{"formula": "Sc6InGa2S3", "sg": "#12", "xc": "PBEsol", "density of states within about 0.4 eV of the Fermi level [states/eV per atom]": 0.467}
{"formula": "Cd5Hg2S6Se", "sg": "Imm2", "case": "-1% uniaxial strain along [100]", "xc": "r2SCAN", "volume [Å³/atom]": 26.0}
{"formula": "HfPtNiSi2", "sg": "#119", "xc": "r2SCAN+rVV10", "volume [Å³/atom]": 14.5}
{"formula": "ordered Mg0.4Zn0.6Se", "sg": "#160", "xc": "PBEsol", "static dielectric constant": 9.1}
{"formula": "BaTiIrIn", "sg": "#216", "xc": "PBEsol", "remark": "without LO-TO splitting", "highest zone-center phonon [cm-1]": 169}
{"formula": "spinel ZnGa2O4", "sg": "Fd-3m", "xc": "HSE03", "calculated band gap [eV]": 4.14}
{"formula": "LiVF6", "sg": "#225", "xc": "HSE06", "formation energy [eV/atom]": -2.93}
{"formula": "NaAgYInI6", "sg": "#146", "xc": "MN15", "calculated smallest direct gap [eV]": 4.757}
{"formula": "Er2BiS2", "sg": "I4/mmm", "xc": "r2SCAN", "density of states within about 0.2 eV of the Fermi level [states/eV per atom]": 1.922, "spin polarisation near the Fermi level [%]": -96.21, "largest spin moment on one atom [μB]": 2.856}
{"formula": "YCuAu4", "sg": "#160", "xc": "SCAN", "remark": "doubtful: it includes the strain energy of another functional's geometry", "formation energy [eV/atom]": -0.57}
{"formula": "Mn2CoGa", "sg": "#99", "xc": "r2SCAN", "remark": "without LO-TO splitting", "highest zone-center phonon [cm-1]": 282}
{"formula": "Lu3FeSb", "sg": "#123", "case": "lattice fixed to that of La3FeSb", "xc": "PBEsol", "remark": "doubtful", "mean distance to the nearest neighbour [Å]": 2.784, "mean distance from the Lu site to its first shell of neighbours [Å]": 2.582}
{"formula": "SrO", "sg": "#194", "case": "lattice fixed to that of BaO", "xc": "LDA", "calculated band gap [eV]": 2.16, "experiment": "unstrained SrO (rocksalt, Fm-3m): band gap = 6.1 eV (powder, O K-edge XES and XAS)"}
{"formula": "rhombohedral BiAlO3", "sg": "R3c", "case": "+1.6% biaxial strain in the (11-20) plane", "xc": "r2SCAN", "static dielectric constant": 39.7, "experiment": "unstrained BiAlO3 (rhombohedral, R3c): static permittivity = 94.2 (ceramic, 298 K)"}
{"formula": "Co4Ga3Ge", "sg": "#123", "case": "+1% [110] uniaxial strain", "xc": "PET-OMat-S (machine-learned potential)", "lowest optical phonon at the zone centre (negative if imaginary) [cm⁻¹]": 70.06}
{"formula": "KLaSeTe", "sg": "R3m", "xc": "LDA", "electron effective mass [m_e]": 0.53}
{"formula": "HgGeS", "sg": "#156", "xc": "rVV10", "volume [Å³/atom]": 26.5}
{"formula": "RaN2", "sg": "#15", "xc": "r2SCAN+SOC", "volume [Å³/atom]": 20.1}
{"formula": "InY2AlN4", "sg": "I-4", "xc": "PBEsol", "bulk modulus [GPa]": 137}
{"formula": "CaSb2HfO6", "sg": "#146", "xc": "r2SCAN", "remark": "doubtful", "electron effective mass [m_e]": 0.71}
{"formula": "MgTiGa6", "sg": "#123", "xc": "HSE06", "remark": "doubtful: it includes the strain energy of another functional's geometry", "formation energy [eV/atom]": -0.18}
{"formula": "TiPtS2Se2", "sg": "#164", "case": "under 6 GPa pressure", "xc": "PBEsol+DMFT", "largest lasting moment of a d shell in the paramagnet [μB]": 0.098, "largest instantaneous moment of a d shell [μB]": 1.491, "mass enhancement of the quasiparticles": 1.081}
{"formula": "La2PdCu", "sg": "#225", "xc": "HSE06", "volume [Å³/atom]": 25.0}
{"formula": "YRh2NiB", "sg": "#123", "case": "-2% [100] uniaxial strain", "xc": "HSE06", "remark": "without LO-TO splitting", "highest zone-center phonon [cm-1]": 572}
{"formula": "ZrPtNiZn", "sg": "#44", "xc": "HSE12s", "volume [Å³/atom]": 15.4}
{"formula": "CuAg2C3N3Se3", "sg": "#8", "xc": "PBEsol", "transverse speed of sound in a polycrystal [km/s]": 1.543, "elastic Debye temperature [K]": 183.8}
{"formula": "Rb4SSe", "sg": "P4/mmm", "case": "-1% biaxial strain in the (001) plane", "xc": "GAM", "static dielectric constant": 6.2}
{"formula": "Sr2CdO3", "sg": "#71", "xc": "PBEsol", "lowest optical phonon at the zone centre (negative if imaginary) [cm⁻¹]": 62.98, "mean electronic relative permittivity": 4.632, "long-wavelength refractive index (mean over directions)": 2.152}
{"formula": "ordered Sn0.875Ge0.125", "sg": "#121", "xc": "PET-OMat-S (machine-learned potential)", "volume [Å³/atom]": 27.2}
{"formula": "BaGa2Te4", "sg": "#125", "xc": "r2SCAN", "volume [Å³/atom]": 35.8}
{"formula": "Cr5NiPt2N2", "sg": "I4/mmm", "xc": "r2SCAN+rVV10", "remark": "doubtful: it includes the strain energy of another functional's geometry", "formation energy [eV/atom]": -0.28}
{"formula": "TiNbW2N4", "sg": "#38", "xc": "PBEsol", "elastic Debye temperature [K]": 693.2}